Q: What does r2SCAN meta-GGA give for Sc6Cu4AlIn (I4/mmm)?
A: The highest phonon frequency at q = 0 for the cell used in the calculation is 275.7 cm⁻¹ and the mixing enthalpy with respect to P4/mmm Sc3Cu2Al and P4/mmm Sc3Cu2In is 6.179 meV per atom.

Task: estimate the TASK result for CsGaPH (P3m1).
Answer: calculated direct band gap 2.667 eV

Task: estimate the HSE06 hybrid DFT result for Ca2Rh3In (R-3m).
Answer: density of states N(E) averaged over approximately EF ± 0.2 eV 0.394 states/eV per atom, Hill shear modulus 43.98 GPa, isotropic Young's modulus in the Voigt–Reuss–Hill (VRH) scheme 116.1 GPa, elastic constant C11 166.8 GPa, elastic constant C12 66.76 GPa and elastic constant C13 75.72 GPa

Task: estimate the PET-OMAD-S (machine-learned potential) result for Sc3TaO7 (C2221).
Answer: volume 11.5 Å³ per atom

Q: What does HSE03 give for Sc4Zr2ZnGaC2 (I4/mmm)?
A: The bulk modulus K is 118 GPa.

Q: What does BEEF-vdW give for TaNb3Ni2 (Amm2)?
A: The density of states N(E) averaged over approximately EF ± 0.2 eV is 0.855 states/eV per atom.

Task: estimate the r2SCAN meta-GGA result for B5N4P (I-4) (+2.4% uniaxial strain along [001]).
Answer: lowest optical phonon frequency at Γ (imaginary shown as negative) 509.8 cm⁻¹, Tr(κL)/3 at 300 K 151.6 W m-1 K-1, κL perpendicular to c at 300 K 150.3 W m-1 K-1, κL,c(300 K) 154.3 W m-1 K-1 and mean κ_lat of the monoisotopic crystal at T = 300 K 174.3 W m-1 K-1

Q: What does r²SCAN+D3(BJ)-ATM give for SrCO3 (strontium carbonate) (R3m) (+2% [1-100] uniaxial strain)?
A: The lowest optical phonon frequency at Γ (imaginary shown as negative) is 144.1 cm⁻¹, the one-third of the trace of the high-frequency dielectric tensor is 2.735 and the n_avg (long-wavelength limit, mean over directions) is 1.654.
Experiment gives unstrained SrCO3 (Pnma) a refractive index of 1.61 (at 589 nm).

Task: estimate the PET-OMAD-S (machine-learned potential) result for W2MoCr (Fm-3m).
Answer: longitudinal wave speed cL in a polycrystal 5.285 km s⁻¹, transverse acoustic velocity vT in polycrystalline form 2.646 km s⁻¹ and elastic-constant Debye temperature TD 362.1 K

Q: What does GGA-PBEsol give for BaSrCa2P2O (I4mm)?
A: The lowest optical phonon frequency at Γ (imaginary shown as negative) is 79.97 cm⁻¹.

Task: estimate the GGA-PBEsol result for Ga2AlPAs2 (P3m1).
Answer: CBM effective mass 0.07 mₑ

Q: What does HSE06 hybrid DFT give for CoPt3Si8 (Cmmm)?
A: The lowest optical phonon frequency at Γ (imaginary shown as negative) is 60.74 cm⁻¹.

Q: What does DFT-LDA give for Sc2MoZn5 (I4mm)?
A: The density of states N(E) averaged over approximately EF ± 0.2 eV is 0.780 states/eV per atom.

Task: estimate the r2SCAN meta-GGA result for FrLuO2 (P63/mmc).
Answer: formation enthalpy -2.76 eV per atom

Task: estimate the GGA-PBEsol result for ordered Sc0.5Ga0.5N (R-3m).
Answer: volume 10.3 Å³ per atom

Task: estimate the PET-OMat-S+D3(BJ) (machine-learned potential) result for 2H-tungsten diselenide (biaxially strained by +0.75% in the (0001) plane) (remark: without LO-TO splitting).
Answer: maximum zone-center phonon frequency (no LO-TO splitting) 304 cm⁻¹
Experimentally, unstrained WSe2 (P63/mmc) has a highest zone-centre phonon of 310 cm⁻¹ (resonant Raman scattering).

Task: estimate the HSE06 hybrid DFT result for HfNbSi4C6 (Cm).
Answer: density of states N(E) averaged over approximately EF ± 0.4 eV 0.207 states/eV per atom

Q: What does DFT-LDA give for NbOBr2I (C2/m) (remark: doubtful: it includes the strain energy of another functional's geometry)?
A: The formation enthalpy is -1.64 eV per atom.

Q: What does GGA-PBEsol give for La4Al2O (I4/mmm) (using the La4Ga2O cell parameters)?
A: The mean nearest-neighbour distance is 2.696 Å and the mean Al-site bond distance (CN = 9) is 3.315 Å.

Q: What does PET-OMat-S (machine-learned potential) give for TiV2Co6Sn3 (Immm) (remark: without LO-TO splitting)?
A: The maximum zone-center phonon frequency (no LO-TO splitting) is 271 cm⁻¹.

Q: What does r2SCAN meta-GGA give for La4Mg3Ga (R-3m) (-1.5% [1-100] uniaxial strain)?
A: The mean lateral strain ε_lat is 0.383 %.

Task: estimate the GGA-PBEsol result for BaScIn2 (P4/mmm).
Answer: calculated band gap 0.00 eV

Task: estimate the GGA-PBEsol result for In3Ga3P4As2 (P3m1).
Answer: bulk modulus K 69 GPa

Q: What does HSE03 give for GeSi3 (P-4m2)?
A: The calculated band gap is 0.79 eV.